First-principles data

crystal; space group; system; functional; result; lab value
WMoS4; -; sheet, +3% uniaxial strain in its plane, at right angles to a shortest lattice vector; HSE03; conduction band minimum below the vacuum level 4.1 eV; -
hexagonal AgLa3S7Si; P6_3; under biaxial strain of -1.5% in the (0001) plane; HSE06; calculated E_g 3.0 eV; -
hexagonal BiO3Sc; P6_3/mmc; -; PBEsol; atomic volume 15 Å^3/atom; BiO3Sc (C2): volume = 13.73 Å³/atom (diffraction)
rhombohedral BiCsO2; R-3m; -; GW (G0W0@PBE); calculated E_g^dir 2.103 eV; -